Computed values

Task: estimate the rVV10 result for XeCl<sub>2</sub> in I4/mmm, #139.
Answer: volume 39.5 A^3/atom

Task: estimate the HSE result for Hg<sub>3</sub>AuCa in I4mm, #107.
Answer: volume 25.2 A^3/atom

Q: What does GGA-PBEsol give for Pd<sub>2</sub>PtCo in I-4m2, #119?
A: The volume is 13.8 A^3/atom.

Q: What does GGA-PBEsol give for Ag<sub>2</sub>O in R-3m, #166 (+3.6% biaxial strain in the (0001) plane)?
A: The volume is 14.1 A^3/atom.
In experiments on unstrained Ag2O (Pn-3m), the volume is 17.50 Å³/atom (diffraction).

Task: estimate the PET-OMat-S (machine-learned potential) result for Ni<sub>5</sub>CoFe<sub>2</sub> in Pmmm, #47.
Answer: frequency of the lowest Γ-point optical mode (negative values denote imaginary frequencies) 153.8 cm-1

Task: estimate the r²SCAN result for NiV in P4/mmm, #123.
Answer: ΔH<sub>f</sub> -0.18 eV per atom

Task: estimate the r²SCAN result for Mn2Pd3Ni in C2/m (-2.4% uniaxial strain along [010]).
Answer: net magnetic moment μ 1.63 Bohr magnetons per atom

Task: estimate the PBEsol+D3(BJ) result for C18H12N4 in P-1 (at 1.5 GPa) (remark: doubtful).
Answer: reciprocal of the direction-averaged inverse hole effective mass 0.662 m_0